First-principles data

| Crystal | Space group | lab value | Method | Mean atomic volume [Å^3/atom] |
|---|---|---|---|---|
| BeZnSi₂P₄ | I4̄, no. 82 | - | r2SCAN+rVV10 | 17.7 |
| TaNb₂O₆ | P2₁/c, no. 14 | - | r2SCAN | 11.7 |
| Sc₅GeS₅ | C2/m, no. 12 | - | r2SCAN | 19.9 |
| NaMo₃Se₃ | Pnma, no. 62 | - | r2SCAN+rVV10 | 21.8 |
| La₂Au₂In | P4/mbm, no. 127 | - | r2SCAN+rVV10 | 26.3 |
| KB₃C₃N₂ | P6̄m2, no. 187 | - | r2SCAN | 16.1 |
| Li₈Cd₄InSn₂SbTe₁₆ | Pm, no. 6 | - | r2SCAN+rVV10 | 33.2 |
| 2H-MoSe2 | P63/mmc | - | r2SCAN+rVV10 | 21.0 |
| Ti6Ru8Sb3 | P3m1 | - | r2SCAN | 15.6 |
| HfHgB | P-3m1 | - | r2SCAN+rVV10 | 15.4 |
| Pd3Cu2Au4Sn | R-3m | - | r2SCAN+rVV10 | 15.7 |
| Cu₂Mo₃Se₄ | P1̄, no. 2 | volume = 18.30 Å³/atom (173 K, diffraction) | r2SCAN | 19.6 |